Calculated properties

Task: estimate the rigid-ion Morse (force field) result for MgZn3O4 (#121) ((001) biaxial strain, ε = +3%).
Answer: strain energy 3.922 meV/atom and half-trace of the in-plane stress tensor (compression negative) 1.608 GPa

Q: What does LAK give for GaSc4Al2N7 (#107) ((110) biaxial strain, ε = +2.25%)?
A: The directionally averaged hole effective mass (harmonic mean) is 0.403 m0.

Q: What does r2SCAN meta-GGA give for ZrSnO4 (P-4m2) (remark: doubtful: it includes the strain energy of another functional's geometry)?
A: The formation energy is -2.76 eV atom⁻¹.

Q: What does DFT (PBEsol) give for MgCdZn2O4 (#156) ((11-20) biaxial strain, ε = +2%)?
A: The directionally averaged hole effective mass (harmonic mean) is 0.550 m0, the strain energy is 5.443 meV/atom and the half-trace of the in-plane stress tensor (compression negative) is 3.530 GPa.

Task: estimate the r2SCAN meta-GGA result for MnZn (Pm-3m) (+2% biaxial strain in the (110) plane) (remark: doubtful).
Answer: average volume per atom 14.9 Å³ per atom
Measurements on unstrained MnZn (Pm-3m) find a volume of 14.47 Å³/atom (diffraction).

Task: estimate the DFT (PBEsol) result for SnPtS2Se2 (#44).
Answer: average volume per atom 24.0 Å³ per atom

Task: estimate the DFT (PBE) result for YSi2 (P6/mmm) (+3% biaxial strain in the (0001) plane) (remark: without LO-TO splitting).
Answer: highest optical phonon frequency at Γ 328 1/cm

Q: What does r2SCAN meta-GGA give for SnGeCS (#160)?
A: The density of electronic states g(E) within roughly 0.2 eV on either side of the Fermi level is 0.249 states/eV per atom and the Fermi velocity averaged over the Fermi surface is 7.409 10⁵ m/s.

Task: estimate the PET-OMAD-S (machine-learned potential) result for TeP2 (#194) (remark: doubtful: it relaxed to a cell whose proportions differ from the given one's by over 8%).
Answer: average volume per atom 23.4 Å³ per atom

Task: estimate the DFT (PBEsol) result for niobium(V) oxide (#65).
Answer: formation energy -2.69 eV atom⁻¹
Measurements on Nb2O5 (phase not stated) find a formation enthalpy of -1940 kJ/mol (298 K).

Task: estimate the DFT (PBE) result for GaAlO3 (Cm) (-2% biaxial strain in the (001) plane).
Answer: lattice parameter a 11.98 Å, b 2.951 Å, unit-cell edge length c 5.838 Å, calculated density 4.791 g cm⁻³, mean nearest-neighbor separation 1.833 Å and minimum distance from O to its nearest neighbors 1.779 Å

Q: What does DFT (PBEsol) give for PtAu (#187) (remark: without LO-TO splitting)?
A: The highest optical phonon frequency at Γ is 166 1/cm.

Q: What does DFT-LDA give for TiO2 (Fd-3m) (remark: without LO-TO splitting)?
A: The highest optical phonon frequency at Γ is 1011 1/cm.
As measured, TiO2 (rutile, P42/mnm) has a highest zone-centre phonon of 826 cm⁻¹ (single crystal, B2g mode).

Q: What does GLLB-SC give for BaZrO2Cl2 (#99) (remark: doubtful)?
A: The directionally averaged hole effective mass (harmonic mean) is 1.712 m0.

Q: What does BLYP give for a nanosheet of In2SeS (biaxial in-plane strain ε = +1.2%)?
A: The strain energy is 1.738 meV/atom and the average in-plane stress σ2D (+ tensile, − compressive) is 0.684 N/m.

Q: What does LDA (VWN) give for Ba2RuNbO6 (P4/mmm) (+3% biaxial strain in the (110) plane)?
A: The calculated band-gap energy is 0.00 eV.

Task: estimate the DFT (PBE) result for Ti4FeIr2Co (#166).
Answer: magnetic moment 0.28 μ_B/atom

Q: What does DFT (PBE) give for CoRhNiAl3 (#156)?
A: The magnetic moment is 0.09 μ_B/atom.

Task: estimate the DFT (PBE) result for a nanosheet of WMoS3Se (remark: doubtful).
Answer: E_vac − E_CBM 3.80 eV

Task: estimate the PET-MAD-S 1.6 (machine-learned potential) result for In5AlAs6 (#115) (remark: without LO-TO splitting).
Answer: highest optical phonon frequency at Γ 350 1/cm

Q: What does WC give for Ta3Ti2C5 (#12)?
A: The formation energy is -0.90 eV atom⁻¹.

Q: What does DFT (PBEsol) give for MoTaNbC3 (#156)?
A: The average volume per atom is 10.7 Å³ per atom.

Task: estimate the DFT (PBE) result for CrAlB3 (Cm) (-3% biaxial strain in the (001) plane).
Answer: average volume per atom 8.7 Å³ per atom

Task: estimate the MACE-MPA-0 (machine-learned potential) result for MgZrN2 (#166) (remark: without LO-TO splitting).
Answer: highest optical phonon frequency at Γ 582 1/cm

Q: What does PET-MAD-S 1.6 (machine-learned potential) give for TaSbO5 (#63) (P = 3 GPa)?
A: The average volume per atom is 17.5 Å³ per atom.

Task: estimate the DFT-LDA result for Ti2N2O (#36).
Answer: lowest zone-center optical phonon frequency (negative if imaginary) 85.38 1/cm

Q: What does DFT (PBEsol) give for B6N5As (#8)?
A: The shear sound speed (polycrystalline) is 7.979 km/s and the Debye temperature from elastic constants is 1363 K.

Task: estimate the PBE+D3(BJ) result for antimony(III) telluride (#166) (uniaxial [11-20] strain of +1.5%) (remark: without LO-TO splitting).
Answer: highest optical phonon frequency at Γ 166 1/cm
When unstrained Sb2Te3 (R-3m) is measured, the highest zone-centre phonon is 166.4 cm⁻¹ (Raman).

Q: What does r2SCAN+rVV10 give for NbTi3C4 (#47) (remark: doubtful: the k-mesh, or the interpolation on it, may be too coarse)?
A: The density of electronic states g(E) within roughly 0.2 eV on either side of the Fermi level is 0.219 states/eV per atom.

Task: estimate the DFT (PBEsol) result for HfZn3 (#221).
Answer: compression modulus 116 GPa

Task: estimate the MS2 result for manganese bromide (#12) ((001) biaxial strain, ε = +1.6%).
Answer: magnetic moment 0.00 μ_B/atom

Q: What does DFT (PBEsol) give for GaAl (#166) ((0001) biaxial strain, ε = -3%)?
A: The lattice parameter a is 2.849 Å.